Computed values

At the r2SCAN level, Ag1 Ga2 Mg3 Y3 (P-62m) (remark: metallic, and in good metals electrons carry most of the heat) shows a K/G of 1.51, a longitudinal acoustic velocity of 5.05 km/s, a sound velocity vT (shear mode) of 2.99 km/s, a mean sound speed of 3.32 km/s, a ΘD of 348 K and a minimum lattice thermal conductivity of 0.77 W/m-K.
At the r²SCAN+rVV10 level, MgHgSe2 (P3m1) shows an average Mg Bader charge of 1.67 e, an average Hg Bader charge of 0.44 e and an average Se Bader charge of -1.06 e.
At the r2SCAN level, Ag2 Mg6 Pd1 (P-3m1) shows an average Mg Bader charge of 1.35 e, an average Pd Bader charge of -2.17 e and an average Ag Bader charge of -2.97 e.
At the r²SCAN+U+rVV10 level, Br4 Cl2 Cs2 Mn1 (I4/mmm) shows a me* (∥ ab) of 1.5 m₀ and an electron effective mass along c of 1.3 m₀.
According to r2SCAN, Li2 Pt3 S4 (P2_1/c) has a volume per atom of 16.3 Å^3/atom.
According to HSE06, Cr1 Cs1 O2 P2 S1 Se4 (C2) has a theoretical E_gap of 0.92 eV.
At the r2SCAN level, Nb1 Ni1 Pt1 Rh1 (I-4m2) shows a reflectivity at 450 nm of 58 %, a reflectivity at 550 nm of 59 %, a reflectivity at 633 nm of 55 % and a reflectivity at 650 nm of 55 %.
At the r²SCAN shifted to the HSE06 gap level, O4 Rb1 Sr1 Ta1 (P2_1/m) shows a static refractive index n(0) of 1.67, an ε_inf of 2.79, a refractive index at 589 nm of 1.69, a long-wavelength birefringence of 0.064, a Δn at 589 nm of 0.068 and an Abbe number (νd) of 46.
According to r2SCAN, Ir6 Mg1 Ta5 (Immm) has a g(EF) of 0.30 per eV per atom.
According to r2SCAN, Hf1 Rh1 Ti2 (P4/mmm) has an occupation n_5d per Hf atom of 3.3, a band center ε_5d − EF of occupied Hf states of -1.42 eV, an occupation n_3d per Ti atom of 2.8, a band center ε_3d − EF of occupied Ti states of -1.70 eV, an occupation n_4d per Rh atom of 8.3 and a band center ε_4d − EF of occupied Rh states of -3.37 eV.
According to r²SCAN+rVV10, C10H24Cl4CuN4S2 (P-1) has a formation energy per atom of -0.30 eV/atom.
At the HSE06 level, C18H26CuN4O4S2 (P-1) shows a theoretical Eg^dir of 3.92 eV.
According to r²SCAN+rVV10, P2 S5 (C2/c) has a formation energy per atom of -0.17 eV/atom. In the lab, P4S10 (P-1) shows a formation enthalpy of -309 kJ/mol (298 K).
At the r²SCAN shifted to the HSE06 gap level, Li8 Nb7 O24 Ta1 (R3) shows a refractive index for 589 nm light polarised normal to the c axis of 2.25 and a nc(589 nm) of 2.16.
According to r²SCAN+rVV10, Au2 Br1 I1 Rb4 (P2/m) has a conduction-band density-of-states effective mass of 0.83 m₀, an effective conduction band density of states (300 K) of 1.9e+19 cm^-3, an energy separation between the two lowest conduction bands of 0.04 eV, an effective mass (holes) of 5.6 m₀, a hole density-of-states effective mass of 5.9 m₀ and an effective DOS Nv (T = 300 K) of 3.6e+20 cm^-3.
At the r2SCAN level, Hf2 Zn1 Zr1 (P4mm) shows a theoretical E_gap of 0.00 eV.
According to r2SCAN, Cu2 Ga1 Sr1 (R-3m) has a Sr-site Vzz of -7.56 ×10²¹ V/m², an EFG asymmetry parameter η at the Sr site of 0.00, an absolute value of the nuclear quadrupole coupling constant of strontium of 55.8 MHz, a highest ν_NQR(Sr) of 9.29 MHz, a Cu-site Vzz of 6.39 ×10²¹ V/m² and an EFG asymmetry parameter η at the Cu site of 0.00.
According to r²SCAN+U, CrV2O5 (Cc) has an average Cr Bader charge of 1.89 e, an average V Bader charge of 2.07 e and an average O Bader charge of -1.21 e.
At the r2SCAN level, La6Mg23Ir (Fm-3m) shows a real part of the dielectric constant at a wavelength of 633 nm of -16 and an Im(ε) at 633 nm of 20.
At the r2SCAN level, Cr1 Mn1 Nb1 W1 (F-43m) shows a g(EF) of 0.36 per eV per atom.
According to r2SCAN, Hf1 Pd2 Ti1 (P4/mmm) has a g(EF) of 0.68 per eV per atom.
According to r2SCAN, Au1 Mn2 Zr6 (Immm) has a dNN(Mn–Mn) of 2.55 Å, a NN Zr–Mn separation of 2.63 Å and a NN Zr–Au separation of 2.90 Å.
At the r2SCAN level, ZnGa2Al (P4/mmm) shows a Bader volume averaged over Zn sites of 15.5 Å³, a Bader volume averaged over Ga sites of 18.2 Å³ and a Bader volume averaged over Al sites of 13.3 Å³.
According to r2SCAN, Ag1 La3 Zn8 (R3m) has an imaginary dielectric function ε2 (interband only) at 0.5 eV of 121, an imaginary dielectric function ε2 (interband only) at 0.75 eV of 82, an imaginary dielectric function ε2 (interband only) at 1 eV of 61, an imaginary dielectric function ε2 (interband only) at 1.25 eV of 40, an imaginary dielectric function ε2 (interband only) at 1.5 eV of 36 and an imaginary dielectric function ε2 (interband only) at 2 eV of 23.
At the r²SCAN+rVV10 level, As1 Ba1 Ca1 F1 (P4/nmm) shows a me* (∥ ab) of 1.1 m₀ and an electron effective mass along c of 0.78 m₀.
At the r2SCAN level, Y2NbRh3 (R-3m) shows a reflectivity at 450 nm of 53 %, a reflectivity at 550 nm of 55 %, a reflectivity at 633 nm of 56 % and a reflectivity at 650 nm of 56 %.
At the r2SCAN level, Hf4InAlC2 (P-3m1) shows a theoretical E_gap of 0.00 eV.
At the r²SCAN+rVV10 level, C13H13Cl3N2OPt (P-1) shows a formation energy per atom of -0.19 eV/atom.
According to r2SCAN, Al8 Nb1 Y3 (R3m) has a theoretical E_gap of 0.00 eV.
According to r²SCAN+U, Co1 O3 Sr1 (C222_1) has a magnetic moment per atom of 0.00 Bohr magnetons per atom. Experimentally, Co1 O3 Sr1 (Pm-3m) has a net moment of 0.5 μB/atom (on a bulk sample).
According to r²SCAN+rVV10, Cl6 Cs2 Pb1 Sr1 (Fm-3m) has a Cs-site Vzz of 0.00 ×10²¹ V/m², a Sr-site Vzz of 0.00 ×10²¹ V/m², a Pb-site Vzz of 0.00 ×10²¹ V/m², a Cl-site Vzz of 4.15 ×10²¹ V/m², an EFG asymmetry parameter η at the Cl site of 0.00 and an absolute value of the nuclear quadrupole coupling constant of chlorine of 8.20 MHz.
At the r2SCAN level, Au3 Pd2 Ti2 (C2/m) shows a ħω_p (intraband, unscreened) of 2.54 eV, a minimum principal-axis bare plasma energy ħω_p,min of 2.00 eV, a lowest-energy plasmon of 11.02 eV, a fraction of incident sunlight absorbed by an opaque specimen of 45 %, a visible light transmittance of a 10 nm film of 18 % and a width of the hyperbolic frequency range of 0.00 eV.